Computed values

1. YN (yttrium nitride) in P63/mmc, No. 194, initial structure: wurtzite: PET-OMAD-S (machine-learned potential) mean atomic volume 16.7 Å^3/atom; vs observed: YN (Fm-3m): volume = 14.65 Å³/atom (diffraction)
2. iron nickel niobium arsenide FeNi2Nb4As8 in P-4m2, No. 115: PBE mean atomic volume 16.3 Å^3/atom
3. monoclinic Cr3Se4 in C2/m, No. 12, uniaxial [010] strain of +0.8%: PET-OMat-S (machine-learned potential) mean atomic volume 20.1 Å^3/atom
4. Nb3VSe4Te4 in P3m1, +1% biaxial strain in the (10-10) plane: PBE+D3(BJ) mean atomic volume 22.6 Å^3/atom
5. thallium rhenium sulfide TlReS4 in I41/amd, No. 141, at 1 GPa: PBE mean atomic volume 29.6 Å^3/atom
6. tantalum niobium titanium carbide Ta2Nb2TiC5 in Cm, No. 8: PET-OMAD-S (machine-learned potential) mean atomic volume 10.8 Å^3/atom
7. Li2GeTeO6 in R3, No. 146, -1% isotropic strain within the (0001) plane: LAK mean atomic volume 9.4 Å^3/atom
8. CdAl2 in P-3m1: LDA mean atomic volume 17.7 Å^3/atom
9. BiSb3S2Te4 in Cm: PBE+D3(BJ) mean atomic volume 29.1 Å^3/atom
10. silver copper antimonide Ag2CuSb in Pmn21, No. 31: PET-OMAD-S (machine-learned potential) mean atomic volume 17.3 Å^3/atom
11. TiGeSi2O8 in Immm, No. 71, +2% isotropic strain within the (100) plane: rigid-ion Morse (force field) mean atomic volume 9.4 Å^3/atom
12. yttrium manganese oxide YMn2O4 in C2/c, No. 15, -1% isotropic strain within the (001) plane: PBE (remark: not the ground state) mean atomic volume 13.0 Å^3/atom